DFT results

At the r2SCAN level, Sc3Ga5O12 (Ia-3d) shows a magnetic moment of 0.00 μB per atom.
According to r2SCAN, HfV2 (I41/amd) has a magnetic moment of 0.00 μB per atom.
According to HSE06+D3, elpasolite K2NaScF6 (Fm-3m) has a magnetic moment of 0.00 μB per atom.
At the r2SCAN+rVV10 level, K2Na2BaSb2 (P-6m2) shows a magnetic moment of 0.00 μB per atom.
According to optB86b-vdW, ordered GeBr0.5Cl1.5 (P3m1) has a magnetic moment of 0.00 μB per atom.
According to r2SCAN, Ta3SnH2 (Ama2) has a magnetic moment of 0.00 μB per atom.
According to r2SCAN, Mn2VGa (Fm-3m) has a magnetic moment of 1.11 μB per atom. When it is measured, the saturation moment per atom is 0.45 μB (polycrystal, 5 K, SQUID VSM magnetisation).
At the r2SCAN+D4 level, CuGe2ICl2 (P-3m1) shows a magnetic moment of 0.00 μB per atom.
At the r2SCAN level, NaScZr2N4 (R-3m) shows a magnetic moment of 0.00 μB per atom.
At the r2SCAN+rVV10 level, K2Na2BaP2 (R-3m) shows a magnetic moment of 0.00 μB per atom.
At the r2SCAN+rVV10 level, K2Ge2O3 (R-3m) shows a magnetic moment of 0.00 μB per atom.
According to r2SCAN, PtCu3Al8 (Pm-3m) has a magnetic moment of 0.00 μB per atom.
According to PBEsol, Cs6CdC48 (P2/m) has a magnetic moment of 0.00 μB per atom.
According to r2SCAN, Li3BaCu2Si2 (R-3m) has a magnetic moment of 0.00 μB per atom.
At the r2SCAN level, SbAsO4 (I4_1) shows a magnetic moment of 0.00 μB per atom.
According to r2SCAN, BaPd3As2 (P6/mmm) has a magnetic moment of 0.00 μB per atom.
According to r2SCAN, ScZrTc4 (P6_3mc) has a magnetic moment of 0.00 μB per atom.
At the r2SCAN+rVV10 level, Pb3SnSiS7 (P6_3) shows a magnetic moment of 0.00 μB per atom.
According to r2SCAN, KGaH2 (Cmcm) has a magnetic moment of 0.00 μB per atom.
According to r2SCAN, NaIrPbH6 (P4/nmm) has a magnetic moment of 0.00 μB per atom.
According to r2SCAN, Ti5Si3B (P6_3/mcm) has a magnetic moment of 0.00 μB per atom.
At the r2SCAN+rVV10 level, GeBr (P-3m1) shows a magnetic moment of 0.00 μB per atom.
At the r2SCAN+rVV10 level, CaThP2 (R-3m) shows a magnetic moment of 0.00 μB per atom.
At the r2SCAN level, Cr3Zn2C (P4_132) shows a magnetic moment of 0.40 μB per atom.
According to optB86b-vdW, KNbB2O6 (Cm) has a magnetic moment of 0.00 μB per atom.
According to r2SCAN+U, Li6NiCo2O6F3 (P2_1/c) has a magnetic moment of 0.00 μB per atom.
At the r2SCAN+rVV10 level, KAcPo2 (P-3m1) shows a magnetic moment of 0.00 μB per atom.
According to r2SCAN, CuTh2AsN2 (P6_3/mmc) has a magnetic moment of 0.00 μB per atom.
According to rev-vdW-DF2, ordered K0.5Na0.5H (I4_1/amd) has a magnetic moment of 0.00 μB per atom.
At the r2SCAN+rVV10 level, Y3GaC (Pm-3m) shows a magnetic moment of 0.00 μB per atom.
At the r2SCAN+rVV10 level, LiAgBeF4 (I-4) shows a magnetic moment of 0.00 μB per atom.
At the r2SCAN+rVV10 level, Ag2BaS2 (P-3m1) shows a magnetic moment of 0.00 μB per atom.